Computed values

According to GGA-PBE, Ga substituting for Al (site 1 of 3) in ordered In<sub>0.5</sub>Al<sub>0.5</sub>N (P3m1, trigonal) (site fraction 1/9) has a lattice parameter a of 3.349 Å, a c of 16.48 Å, a mean dopant–neighbour distance over the 4 closest atoms of 2.038 Å and a relative change in volume per atom of 0.516 %.

According to PBE+D3(BJ), Sn2GeSSe5 (P1) has a lattice parameter a of 3.739 Å, a cell parameter along the b axis of 5.953 Å and a c of 9.876 Å.

At the GGA-PBEsol level, Y substituting for Zr (8-fold site) in Zr<sub>3</sub>GeO<sub>8</sub> (I-42m, tetragonal) (site fraction 1/6) shows a lattice parameter a of 5.032 Å, a c of 10.53 Å, a mean dopant–neighbour distance over the 8 closest atoms of 2.303 Å and a relative change in volume per atom of 2.666 %.

According to r2SCAN meta-GGA, calcium diazenide (I4/mmm, tetragonal) has a lattice parameter a of 3.576 Å and a c of 5.971 Å. In the lab, it shows a = 3.575, c = 5.984 Å (298 K, powder X-ray diffraction).

According to GGA-PBEsol, NiCo<sub>2</sub>Si<sub>6</sub> (P-3m1, trigonal) has a lattice parameter a of 3.757 Å, a c of 9.262 Å, a crystallographic density D<sub>x</sub> of 5.062 g/cm^3, an average nearest-neighbor distance of 2.283 Å and a separation of the closest pair of atoms of 2.264 Å.

According to GGA-PBEsol, Zn substituting for In (3-fold site) in In<sub>2</sub>CTe (R3m, rhombohedral) (doped with 7.14% zinc) has a lattice parameter a of 3.902 Å, a c of 21.77 Å, a mean dopant–neighbour distance over the 3 closest atoms of 2.147 Å and a relative change in volume per atom of -1.894 %.

At the r2SCAN meta-GGA level, Ru3NiPt2Al6 (Cmmm) shows a lattice parameter a of 4.270 Å, a cell parameter along the b axis of 12.83 Å, a c of 5.847 Å, a crystallographic density D<sub>x</sub> of 9.477 g/cm^3, an average nearest-neighbor distance of 2.553 Å and a separation of the closest pair of atoms of 2.529 Å.

At the r2SCAN meta-GGA level, rock-salt SrTe (Fm-3m) shows a lattice parameter a of 6.711 Å. In experiments on it, a = 6.65 Å (rock salt).

At the GGA-PBEsol level, In2SnSiO7 (Cm) shows a lattice parameter a of 6.563 Å, a cell parameter along the b axis of 8.875 Å, a c of 5.124 Å, a crystallographic density D<sub>x</sub> of 5.532 g/cm^3, an average nearest-neighbor distance of 1.835 Å and a β (conventional cell) of 100.8 deg.

At the GGA-PBE level, CrMnB8 (C2/m) shows a lattice parameter a of 6.149 Å, a cell parameter along the b axis of 4.709 Å, a c of 5.774 Å, a crystallographic density D<sub>x</sub> of 4.352 g/cm^3, an average nearest-neighbor distance of 1.794 Å and a β (conventional cell) of 118.0 deg.

At the r2SCAN+D3(BJ) level, MoWSe<sub>3</sub>Te (P3m1, trigonal) shows a lattice parameter a of 3.357 Å and a c of 26.64 Å.

According to GGA-PBEsol, selenium (P3<sub>1</sub>21, trigonal) has a lattice parameter a of 4.029 Å and a c of 5.132 Å. Experiment gives it a = 4.368, c = 4.958 Å (trigonal chain structure, x-ray diffraction).